Calculated properties

Compound	Space group	System	Theory	Remark	Result	experimental value
ScCuGe	F-43m	non-spin-polarized	DFT (r2SCAN)	-	crystal density 5.82 g cm⁻³; cohesive energy of the solid 4.57 eV/atom; total density of states (TDOS) at EF 0.10 per eV per atom	-
NiCo₂TeO₆	R3	-	r²SCAN+U	-	crystal density 6.21 g cm⁻³; energy relative to competing phases -7 meV atom⁻¹	-
Tb3BiO6	R3	-	DFT (r2SCAN)	-	volume 15.2 A^3/atom	-
GdNiBi	F-43m	-	DFT (r2SCAN)	-	exothermicity of the O₂ uptake reaction 9.96 eV per molecule; first-step gravimetric O₂ capacity 3.8 %	-
Li₂MgSiS₄	Pmn2₁	-	DFT-PBE	-	net magnetic moment μ 0.00 μB/atom	-
CsAg2BaTe4	I4mm	no spin	r²SCAN+rVV10	-	bulk modulus 33 GPa	-
NiCuAl₂	Cmmm	-	DFT (r2SCAN)	-	net magnetic moment μ 0.00 μB/atom	-
YAlC	P4/nmm	-	DFT (r2SCAN)	-	ΔHf -0.43 eV/atom	-
La₄Cd₂As₅	P-3m1	-	DFT (r2SCAN)	-	elastic shear modulus 36 GPa; tensile modulus 92 GPa	-
Zr₃V₂Si₃C	P6₃/mcm	-	DFT (r2SCAN)	-	crystal density 5.84 g cm⁻³	-
Li₂MnOS	I2₁2₁2₁	-	DFT (r2SCAN)	-	crystal density 3.14 g cm⁻³; energy relative to competing phases 8 meV atom⁻¹; cohesive energy of the solid 4.10 eV/atom	-
CaEr₆Ir₂Po₂	Imm2	compare: mixture	DFT-PBEsol	4f levels left out	band gap calculated with the PBEsol functional 0.00 eV	-
BaFe2O4	Ama2	-	r²SCAN+U+rVV10	-	crystal density 4.63 g cm⁻³	BaFe2O4 (hexagonal, P63/mmc): density = 4.78 g/cm³ (298 K, X-ray)
K2B3O4F(BF4)2	P1	-	DFT-PBE	-	volume 14.9 A^3/atom	-
NiMnS₂	R3m	-	r²SCAN+rVV10	-	computed energy band gap 0.61 eV	-
pyrochlore Y₂V₂O₇	-	-	r²SCAN+rVV10	-	crystal density 5.24 g cm⁻³; cohesive energy of the solid 6.81 eV/atom	-
RbCdAs	P-6m2	-	HSE06 with spin-orbit coupling	-	HSE06 direct–fundamental gap difference including SOC 0.11 eV; spin–orbit lowering of the HSE06 gap Eg 0.11 eV	-
monoclinic CaFeO₃	-	-	PBE0	-	largest atom-resolved magnetic moment 3.86 μB; volume magnetization μ0M 0.00 T	ordered moment = 3.5 μB (for Fe, the larger of two sites' moments, by neutron diffraction)
ScHfZrCl₇	C2	-	r²SCAN+rVV10	-	net magnetic moment μ 0.00 μB/atom	-
KTi₄As₅	P-6m2	-	PET-MAD, harmonic, on a structure that the potential relaxed and DFT didn't	-	MLIP-predicted lowest ω_opt(Γ) (< 0 if imaginary) 63 cm-1; maximum phonon frequency at Γ from a machine-learned interatomic potential (no NAC) 290 cm-1; phonon ω_min over cell-doubling q (ML potential, < 0 if imaginary) 25 cm-1; largest imaginary phonon frequency from a machine-learning potential (given as negative, 0 if none) 0 cm-1; highest phonon frequency from a machine-learned interatomic potential 290 cm-1; mean phonon frequency ⟨ω⟩ (MLIP) 179 cm-1	-
ZrPb8S	P3m1	-	DFT (r2SCAN)	-	net magnetic moment μ 0.02 μB/atom	-
tetragonal KHF₂	-	-	r²SCAN+rVV10	-	elastic shear modulus 17 GPa; tensile modulus 44 GPa	-
natrite (Na₂CO₃)	-	-	DFT-PBE	-	net magnetic moment μ 0.00 μB/atom	-
La₂O₂Se	P-3m1	-	DFT (r2SCAN)	-	bulk modulus 97 GPa	-
ThOCl	R-3m	-	r²SCAN+rVV10	-	volume 21.9 A^3/atom	-
CdPtSn2O6	Cmmm	-	hybrid DFT (HSE06)	-	ΔHf -1.31 eV/atom	-
PmHg₇	Fm-3m	-	DFT (r2SCAN)	-	crystal density 12.56 g cm⁻³; total density of states (TDOS) at EF 0.843 per eV per atom	-
Ba2SrY4O9	R3c	-	BEEF-vdW	-	ΔHf -3.30 eV/atom	-
YScSi₂O₇	C2	-	DFT (r2SCAN)	-	volume 12.2 A^3/atom	-
Mn2Fe2RhZn	P4/nmm	-	DFT (r2SCAN)	-	crystal density 8.20 g cm⁻³; energy relative to competing phases 69 meV atom⁻¹; cohesive energy of the solid 3.95 eV/atom; total density of states (TDOS) at EF 0.51 per eV per atom	-
NaSc(CN₂)₂	Pbcn	-	DFT (r2SCAN)	-	net magnetic moment μ 0.00 μB/atom	-
Li₇Rh	P4/mmm	-	DFT (r2SCAN)	-	net magnetic moment μ 0.00 μB/atom	-